Simulation summary

Task: estimate the r2SCAN meta-GGA result for a nanosheet of ScGeBiTe₄ (space group R3m, No. 160) (1 layer thick) (remark: doubtful).
Answer: ionization energy 6.00 eV

Task: estimate the PBEsol+D3 result for an ordered Ga₀.₈Al₀.₂Sb(1 0 0) slab (space group Imm2, No. 44) (4.3 Å thick layer).
Answer: ionization energy 4.94 eV

Q: What does r2SCAN meta-GGA give for a BaAu₂PbO₄(0 1 0) slab (space group C2/m, No. 12) (7.6 Å thick layer)?
A: The ionization energy is 5.01 eV.

Task: estimate the GGA-PBE result for a wurtzite SnC(112̄0) slab (H-passivated thin film, t = 7.1 Å).
Answer: ionization energy 4.78 eV

Q: What does GGA-PBEsol give for a sheet of InGaTe2 (remark: doubtful)?
A: The ionization energy is 5.38 eV.

Q: What does rev-vdW-DF2 give for a nanosheet of ordered GaSe₀.₅S₀.₅ (remark: doubtful)?
A: The ionization energy is 6.35 eV.

Q: What does HSE06 hybrid DFT give for a (11-20) film of MgSe (about 8 Å thick, with Te for the outermost Se)?
A: The ionization energy is 6.63 eV.

Task: estimate the GGA-PBEsol result for the (010) surface of SnS (space group Pnma) (6.0 Å film).
Answer: ionization energy 4.94 eV
When SnS (Pnma) is measured, the ionisation energy is 4.71 eV (single crystal, 300 K, XPS).

Q: What does HSEsol give for a nanosheet of CdI2-type SnSe₂ (4 ML)?
A: The ionization energy is 6.42 eV.

Task: estimate the GGA-PBEsol result for the (11-20) surface of InY2AlN4 (space group P3m1) (7.2 Å film).
Answer: ionization energy 3.83 eV

Task: estimate the GGA-PBE result for an ordered Hf₀.₅Ti₀.₅O₂(0 0 1) slab (space group P2/c, No. 13) (7.7 Å thick layer).
Answer: ionization energy 6.11 eV

Q: What does GGA-PBEsol give for a Na₂PbO₂(0 1 0) slab (space group P2₁2₁2₁, No. 19) (10.1 Å thick layer)?
A: The ionization energy is 4.00 eV.

Task: estimate the LAK result for an AlB₂N₃(1 0 0) slab (space group Imm2, No. 44) (8.2 Å thick layer).
Answer: ionization energy 5.91 eV

Task: estimate the GGA-PBE result for a wurtzite CdSe(112̄0) slab (6.4 Å thick layer).
Answer: ionization energy 5.83 eV
Measurements on CdSe (P63mc) find an ionisation energy of 6.62 eV (photoemission).

Q: What does HSE06@PBE give for a ferroelectric NaNO₂(1 0 0) slab (8.9 Å thick layer)?
A: The ionization energy is 6.72 eV.

Task: estimate the PBEsol+D3(BJ) result for a hexagonal-diamond Ge(112̄0) slab (space group P6₃/mmc, No. 194) (H-passivated thin film, t = 10.0 Å).
Answer: ionization energy 4.36 eV

Task: estimate the PBE+D3(BJ) result for a nanosheet of HfPt₃S₃Se₅ (space group Pm, No. 6) (2 ML) (remark: doubtful).
Answer: ionization energy 5.12 eV

Q: What does LAK give for a wurtzite GaSb(101̄0) slab (14.9 Å thick layer)?
A: The ionization energy is 4.55 eV.
In the lab, GaSb (F-43m) shows an ionisation energy of 4.76 eV.

Q: What does HSE06 hybrid DFT give for a nanosheet of Bi₂Te₃?
A: The ionization energy is 5.80 eV.

Task: estimate the r2SCAN meta-GGA result for a nanosheet of ZrSnS₄ (space group P2/m, No. 10) (1 layer thick).
Answer: ionization energy 6.86 eV

Q: What does LAK give for an ordered AlAs₀.₅Sb₀.₅(112̄0) slab (space group R3m, No. 160) (6.3 Å thick layer)?
A: The ionization energy is 5.26 eV.

Q: What does HSE06 hybrid DFT give for a rock-salt CsCl(0 0 1) slab (6.9 Å thick layer)?
A: The ionization energy is 6.64 eV.
Measurements on CsCl (Pm-3m) find an ionisation energy of 7.71 eV (photoelectric threshold).

Q: What does DFT-LDA give for a sheet of WSSe (space group P-3m1) (3 layers) (remark: doubtful)?
A: The ionization energy is 5.46 eV.

Q: What does WC give for a Mg₃STe₂(112̄0) slab (space group P3̄m1, No. 164) (4.0 Å thick layer)?
A: The ionization energy is 5.21 eV.